Computed values

wurtzite AlN in P63mc; MACE-MPA-0 (machine-learned potential); volume per atom: 10.7 A^3/atom; vs expt.: volume = 10.43 Å³/atom (diffraction)
In3GaO6 in R3, -1% biaxial strain in the (0001) plane; DFT (PBEsol); energy difference ΔE with respect to the unstrained lattice: 2.770 meV/atom; average in-plane normal stress (+ tensile, − compressive): -3.508 GPa
barium monoferrite (BaFe$_2$S$_4$), (001) plane strained biaxially by +0.8%; MACE-MPA-0 (machine-learned potential); volume per atom: 20.9 A^3/atom
ordered GaSe$_{0.5}$S$_{0.5}$, 2D form; WC (remark: doubtful); CBM depth below vacuum: 3.70 eV